With DFT (LDA), we obtain for NiPtFe4 [P6/mmm, No. 191] a net magnetic moment μ of 1.4 μB/atom.

With PET-OMat-S (machine-learned potential), we obtain for PdCoRuV [Pmmm, No. 47] an arithmetic mean of the Voigt and Reuss shear moduli of 128.3 GPa, a polycrystalline Young's modulus (Hill) of 320.0 GPa, a Poisson's ratio νH in the Hill approximation of 0.247, a longitudinal sound velocity vl (polycrystalline) of 6.162 km s⁻¹, a S-wave velocity of the polycrystalline material of 3.569 km s⁻¹ and an elastic-constant Debye temperature TD of 500.5 K.

Calculations on In2PAs [P3m1] with GFN1-xTB (tight binding) yield a min. optical phonon freq. at Γ (imag. as negative) of 21.35 cm-1.

Calculations on RbMgBiCl6 [P312] (at 3 GPa) with DFT-PBEsol yield a strong-absorption edge at α = 10 × 10⁴ cm⁻¹ of 4.063 eV, an optical reflectance for 589 nm light of 12.37 %, an optical constant n at 589 nm of 2.085, an extinction coefficient k at 589 nm of 0.000, an optical constant n at 193 nm of 1.406 and an extinction coefficient k at 193 nm of 0.733.

With AK13, we obtain for ordered Sn0.5Si1.5O3 [R3, No. 146] (R3 chemical order, 50% hetero-pairs) a theoretical electronic band gap of 2.1 eV.

With GFN1-xTB (tight binding), we obtain for Ga4As3Bi [P-43m] an arithmetic mean of the Voigt and Reuss shear moduli of 21.14 GPa, a polycrystalline Young's modulus (Hill) of 55.35 GPa, an elastic tensor component C11 of 69.52 GPa, an elastic tensor component C12 of 37.58 GPa, an elastic tensor component C44 of 25.52 GPa and a Poisson's ratio νH in the Hill approximation of 0.309.

Calculations on In8P3Sb5 [P3m1] with HSE12s yield a theoretical electronic band gap of 0.0 eV.

Calculations on zirconium trisulfide (ZrS3) [Cmcm, No. 63] with EV93 yield a hole effective mass mh* harmonically averaged over directions of 1.024 mₑ. When ZrS3 (P21/m) is measured, the hole mass is 0.87 m_e (along b, nano-ARPES).